First-principles data

At the MACE-MPA-0 (machine-learned potential) level, MnFe3CoNi in P4mm shows a formation enthalpy of 0.03 eV atom⁻¹.

According to TASK, a Se(Sb) center in potassium silver antimonide (K2AgSb) in Cmcm, no. 63 (Se doping level: 25%) has a computed widest band gap in the vicinity of the Fermi level of 1.877 eV and a computed energy gap between occupied and unoccupied states of 0.000 eV.

At the PET-OMat-S (machine-learned potential) level, a neutral C vacancy in Mn4ZnGaC2 in P-6m2 (32-atom cell, from the pure elements) shows an energy of formation of 1.34 eV.

At the r²SCAN level, a neutral Si vacancy (next to 1 C) in Si4C3Sn in R3m (32-atom cell) shows a largest host-atom relaxation distance of 0.453 Å.

At the HSE12 level, a neutral Sb(Zr) center in HfZrSbAs in P-6m2, no. 187 (supercell of 32 atoms) shows an electronic DOS in a window of about ±0.4 eV centered on the Fermi energy of 0.247 states/eV per atom.

According to PBEsol, a P(O) center (next to 1 W) in monoclinic magnesium tungstate (1-in-16 replacement) (remark: doubtful) has a computed widest band gap in the vicinity of the Fermi level of 0.941 eV. As measured, undoped MgWO4 (wolframite, monoclinic, P2/c) has a band gap of 4.06 eV.

According to PBEsol, Ag2SbTe2Se in Cm has an electronic DOS in a window of about ±0.4 eV centered on the Fermi energy of 0.586 states/eV per atom.

At the LDA level, intermetallic PdCu2Al3 in P4/mmm, no. 123 shows an electronic DOS in a window of about ±0.4 eV centered on the Fermi energy of 0.222 states/eV per atom.

At the r²SCAN level, Co5RhNi5 in P1 shows a volume per atom of 11.0 Å³ per atom.

At the PBEsol level, the (311) face of L12 Fe3Pt in Pm-3m, no. 221 (5.5 Å thick) shows a work function φ of 4.54 eV.

According to r2SCAN+SOC, the (100) surface of NbW in P4/nmm (11.3 Å film) has a work function φ of 4.61 eV.

At the rMS-RPBEl level, K2CdSbH in P2_1/m, no. 11 (remark: doubtful: it includes the strain energy of another functional's geometry) shows a formation enthalpy of -0.30 eV atom⁻¹.

According to HSE06, a neutral Mn vacancy in CaMn2Bi2 in P-3m1 (30-atom cell, from the pure elements) (remark: doubtful: it includes the strain energy of another functional's geometry) has an energy of formation of 1.72 eV.

According to r2SCAN+rVV10, the (100) face of intermetallic Ru2Co3 in C2/m, no. 12 (10.9 Å thick) has an electronic DOS in a window of about ±0.2 eV centered on the Fermi energy of 1.067 states/eV per atom, a spin polarization around the Fermi energy of -12.67 % and a max. atomic spin moment ms of 2.098 Bohr magnetons.

According to HSE06, intermetallic RbLi2AcBi2 in C2/m, no. 12 has a bulk modulus B0 of 23 GPa.

At the r²SCAN level, intermetallic NbPd14Au in P4/mmm, no. 123 shows an electronic DOS in a window of about ±0.4 eV centered on the Fermi energy of 1.022 states/eV per atom.